{"formula": "cubic perovskite SrFeO3", "case": "AFM stacking of FM (110) layers", "xc": "PBEsol", "total magnetic moment per atom [μB/atom]": 0.00, "observed": "SrFeO3 (Pm-3m): saturation moment per atom = 0.7 μB (in a saturating field, 4 K, pulsed-field magnetization along [111])"}
{"formula": "ScBi2FeO6", "sg": "R3", "case": "(0001) plane strained biaxially by +1.5%", "xc": "PBEsol+U", "remark": "not the ground state", "total magnetic moment per atom [μB/atom]": 0.50}